First-principles data

According to revPBE, the (0001) facet of scandium oxide Sc2O3 (space group R-3c) (d_slab = 7.1 Å) has an ionisation energy of 8.20 eV.
According to GGA-PBE, CsCdBr3 (space group P63/mmc) has an E_form of -1.36 eV/atom. As measured, it has a formation enthalpy of -743 kJ/mol, or -1.54 eV/atom (powder, 298.1 K, solution calorimetry).
At the GGA-PBEsol level, the (110) facet of behierite (BO4Ta) (d_slab = 6.6 Å) shows an ionisation energy of 7.98 eV.
At the GGA-PBEsol level, a neutral vanadium antisite on the niobium site in tantalum niobium vanadium oxide TaNb2VO10 (space group P-4) (supercell size: 28 atoms) shows an average outward breathing displacement of the defect's nearest neighbours of -0.096 Å and a displacement d_max of the most displaced host atom of 0.229 Å.
According to SevenNet-l3i5 (machine-learned potential), a neutral Ge vacancy (site 6 of 6) in SnPbSi4Ge6 (space group Pm) (24-atom cell, from the pure elements) has a formation energy E_f of 1.65 eV.
According to PBE+D3(BJ), a 2D sheet of SSb2Te2 (space group R3m) (1-layer) (remark: doubtful) has an ionisation energy of 4.81 eV.
According to GGA-PBEsol, Ge3O8Si (space group P1) has an atomic volume of 19.2 Å³ per atom.
At the GGA-PBE level, a neutral cadmium monovacancy (V_Cd) in cadmium telluride CdTe (32-atom simulation cell, Te-rich chemical potentials) (remark: doubtful) shows a formation energy E_f of 1.52 eV.
At the GGA-PBE level, a neutral tellurium monovacancy (V_Te) (next to 6 Ga) in a sheet of Ga2GeTe4 (supercell size: 28 atoms) (remark: doubtful) shows a work function of 3.94 eV.
At the GGA-PBE level, MnP-type MoAs (space group Pnma) shows an electronic DOS in a window of about ±0.2 eV centered on the Fermi energy of 0.618 states/eV per atom.
At the optB88-vdW level, a neutral lead antisite on the tin site (Pb_Sn) in PbSSeSn (space group Pmm2) (32-site supercell, all Δμ = 0 relative to the elemental phases) (remark: doubtful: it includes the strain energy of another functional's geometry) shows a formation energy E_f of -0.21 eV.
According to r²SCAN, a (0001)-oriented film of Co-Ni compound CoNi2 (slab thickness ca. 12 Å, Miller indices {111} in the underlying cubic lattice, Pt substitution at the outermost Ni positions) has an electronic DOS in a window of about ±0.2 eV centered on the Fermi energy of 0.977 states/eV per atom, a spin polarisation in the vicinity of the Fermi level of -70.50 % and a maximum atom-resolved spin moment of 1.966 μ_B.
At the r²SCAN level, hafnium at the titanium position (Hf_Ti) in GeMg2O6Ti (space group R3) (1 of 4 replaced) shows a theoretical maximum gap around the Fermi energy of 3.807 eV and a theoretical HOMO-LUMO gap of 3.807 eV.
According to PW91, the (100) surface of Pb5S4Se (space group C2/m) (6.2 Å film) has an E_vac − E_CBM of 3.99 eV.
According to LDA, a 2D sheet of MoSSe (space group C2/m) (number of layers: 2) has an ionisation energy of 5.53 eV.
At the r²SCAN level, Al (space group I4/mmm) shows an electronic DOS in a window of about ±0.4 eV centered on the Fermi energy of 0.357 states/eV per atom.